formula, symmetry, system, theory, remark, result, observed
stannite Cu2HgGeTe4, I-42m, -, HSE06, -, calculated least direct gap 0.42 eV, -
Ga4Se7Sr, "Pc, monoclinic", -, HSE06, -, calculated least direct gap 2.62 eV, -
MoN3Y, "C2/c, monoclinic", -, HSE06, -, calculated least direct gap 3.20 eV; calculated band gap with spin-orbit coupling 2.97 eV, -
MoO4Sc, "P-1, triclinic", no spin, r2SCANh, -, calculated least direct gap 1.77 eV; density 4.99 g/cm³, -
AlO6Sm3, "Cmc2_1, orthorhombic", -, HSE06, 4f levels left out, calculated least direct gap 6.00 eV; calculated band gap with spin-orbit coupling 5.82 eV, -
InSb3S6, Cmc21, -, HSE06, -, calculated least direct gap 2.03 eV; calculated band gap with spin-orbit coupling 1.91 eV, -
hexagonal Li2O2, -, -, HSE06, -, calculated least direct gap 4.40 eV, "optical gap = 3.0 eV (powder, 295 K, UV/Vis diffuse reflectance)"
monoclinic WO3, P21/c, -, HSE06, -, calculated least direct gap 2.93 eV; calculated band gap with spin-orbit coupling 2.85 eV, "smallest direct gap = 3.5 eV (direct optical gap, photoelectrochemical), band gap = 2.7 eV (indirect)"
hexagonal Si2W, "P6_222, hexagonal", -, HSE06, -, calculated least direct gap 1.15 eV; density 10.00 g/cm³; energy above competing phases 72 meV/atom, "density = 10.12 g/cm³ (CrSi2 type (C40), X-ray density)"
Cu2AlBS4, I-4, -, HSE06, -, calculated least direct gap 3.00 eV, -
Fe2(SO4)3, P21/c, -, HSE06, -, calculated least direct gap 3.69 eV; density 3.13 g/cm³; energy above competing phases -154 meV/atom, Fe2(SO4)3 (phase not stated): density = 3.097 g/cm³ (specific gravity at 60/60 F)
Ba2ZnSb2, Ibam, -, HSE06, -, calculated least direct gap 1.01 eV; density 5.37 g/cm³; energy above competing phases -66 meV/atom, -
BaN2Si, "Cmce, orthorhombic", -, HSE06, -, calculated least direct gap 4.30 eV; density 5.30 g/cm³; energy above competing phases -130 meV/atom, "optical gap = 4.1 eV (roughly, at an unstated temperature)"
lanarkite (O5Pb2S), -, -, HSE06, -, calculated least direct gap 4.55 eV; density 6.77 g/cm³; energy above competing phases -16 meV/atom, "density = 6.92 g/cm³ (lanarkite, given as specific gravity)"
CdZn2O3, Cmc21, -, HSE06, -, calculated least direct gap 1.86 eV; calculated band gap with spin-orbit coupling 1.85 eV, -
CaO4Sc2, "Pnma, orthorhombic", -, HSE06, -, calculated least direct gap 5.22 eV, -
zinc-blende GaSb, "F-43m, cubic", -, r2SCAN+rVV10, -, calculated least direct gap 0.52 eV; calculated band gap with spin-orbit coupling 0.30 eV, "band gap = 0.8 eV (80 K, optical absorption edge), band gap = 0.7 eV (ZnS type, 298 K)"
O22Si4Sr4Ti5, "C2/m, monoclinic", -, r2SCANh, -, calculated least direct gap 3.33 eV; calculated band gap with spin-orbit coupling 3.33 eV; density 4.14 g/cm³; energy above competing phases -8 meV/atom, -
AgCuHgGeTe4, I-4, -, r2SCANh, -, calculated least direct gap 0.27 eV; density 6.56 g/cm³, -
CoCrO4, Cmcm, -, r2SCAN+U, -, calculated least direct gap 1.77 eV, -
CuInMgTe3, "I-42d, tetragonal", -, HSE06, -, calculated least direct gap 1.50 eV, -
CaCd2O3, "Immm, orthorhombic", -, HSE06, -, calculated least direct gap 2.42 eV, -
Bi2Cs2O5, "P1, triclinic", -, HSE06, -, calculated least direct gap 3.60 eV; calculated band gap with spin-orbit coupling 3.35 eV; density 5.97 g/cm³; energy above competing phases 14 meV/atom, -
Gd2Si2O7, Pnma, -, HSE06, -, calculated least direct gap 6.87 eV; calculated band gap with spin-orbit coupling 6.74 eV, -
InSe, "I4/mmm, tetragonal", -, r2SCANh, -, calculated least direct gap 1.56 eV; density 6.47 g/cm³; energy above competing phases 87 meV/atom, "InSe (phase not stated): density = 5.55 g/cm³; InSe (rhombohedral, R3m): smallest direct gap = 1.35 eV"
Hg2Se4Si, "I-42m, tetragonal", -, HSE06, -, calculated least direct gap 1.66 eV; calculated band gap with spin-orbit coupling 1.52 eV; density 6.26 g/cm³; energy above competing phases 7 meV/atom, -
CaCd3O4, "Cmmm, orthorhombic", -, r2SCANh, -, calculated least direct gap 1.54 eV; density 7.01 g/cm³; energy above competing phases 2 meV/atom, -
CsHO4SiSr, "P2_1, monoclinic", -, r2SCANh, -, calculated least direct gap 4.99 eV; calculated band gap with spin-orbit coupling 4.84 eV; density 3.64 g/cm³; energy above competing phases 148 meV/atom, -
chalcopyrite MgP2Sn, -, -, HSEsol, -, calculated least direct gap 2.15 eV; calculated band gap with spin-orbit coupling 2.14 eV; density 3.48 g/cm³; energy above competing phases 14 meV/atom, -
CuAu-type CuGaSe2, -, -, HSE06, -, calculated least direct gap 0.95 eV; density 5.47 g/cm³; energy above competing phases 13 meV/atom, "CuGaSe2 (chalcopyrite, I-42d): band gap = 1.67 eV (direct), density = 5.57 g/cm³ (298 K)"
MgMnO6Ti2, "R3, rhombohedral", -, HSE06, -, calculated least direct gap 3.40 eV, -
Al3BN4, "Pmn2_1, orthorhombic", -, HSE06, -, calculated least direct gap 6.04 eV, -